Simulation summary

* monoclinic ZrO2 (space group P21/c), (010) surface, 7.8 Å film: HSE06@PBE VBM depth below vacuum 4.82 eV
* ZnTe, (110) surface, 10.9 Å film: HSE06@PBE VBM depth below vacuum 5.69 eV [experimental value: ionisation energy 5.76 eV ((110) face)]